Computed values

hybrid DFT (HSE06) run on rhombohedral Cd3MgS2Se2 (space group R3m, #160) finished: calculated direct band gap = 1.296 eV, m_h* (harmonic average over directions) = 0.527 mₑ
DFT-PBEsol run on InGaN2 (space group I-42d), +1% biaxial strain in the (001) plane finished: calculated direct band gap = 0.359 eV; vs experiment: In0.5Ga0.5N (alloy, wurtzite, P63mc): band gap = 1.75 eV (film, 295 K, optical absorption)
B1WC run on monoclinic OsRbCsO2F4 (space group Cm, #8), ε_biax = -3% in the (001) plane finished: calculated direct band gap = 2.892 eV
mBJ run on Al3PAs2 (space group I-4m2), at 3 GPa finished: calculated direct band gap = 2.490 eV
DFT (r2SCAN) run on wurtzite GaN finished: calculated direct band gap = 2.351 eV; vs experiment: band gap = 3.44 eV (2H, direct)
DFT-PBEsol run on monoclinic Pb2SnF8 (lead tin fluoride) (space group C2/m, #12) finished: calculated direct band gap = 4.018 eV
hybrid DFT (HSE06) run on rhombohedral ZnPb4Se2Te3 (space group R3m, #160), using the Pb4CdSe2Te3 cell parameters finished: calculated direct band gap = 1.162 eV
hybrid DFT (HSE06) run on α-Si3N4, +6.75% [0001]/[11-20] shear strain finished: calculated direct band gap = 5.974 eV; vs experiment: unstrained Si3N4 (P31c): optical gap = 5.6 eV (powder, diffuse reflectance edge)
r2SCAN0 run on ZnScAlSe3Te (space group P1) finished: calculated direct band gap = 3.431 eV
MGGAC run on monoclinic Y2Se3 (yttrium selenide) (space group C2/m, #12) finished: calculated direct band gap = 2.461 eV
hybrid DFT (HSE06) run on KSe (space group Immm) finished: calculated direct band gap = 2.272 eV
WC run on hexagonal KLuO2 (potassium lutetium oxide) (space group P63/mmc, #194) finished: calculated direct band gap = 3.614 eV
r2SCAN0 run on orthorhombic CaSnO3 (calcium tin oxide) (space group Cmcm, #63), +2% axial strain along [100] at fixed cross-section finished: calculated direct band gap = 5.227 eV
hybrid DFT (HSE06) run on trigonal NaTlCu2Te2 (sodium thallium copper telluride) (space group P-3m1, #164) finished: calculated direct band gap = 1.612 eV
DFT (r2SCAN) run on trigonal Zn3MgSe2Te2 (space group P3m1, #156), ε_biax = -1.2% in the (0001) plane finished: calculated direct band gap = 1.248 eV
hybrid DFT (HSE06) run on BiBr3 (space group C2/m), +1% biaxial strain in the (001) plane, other dimensions held finished: calculated direct band gap = 3.489 eV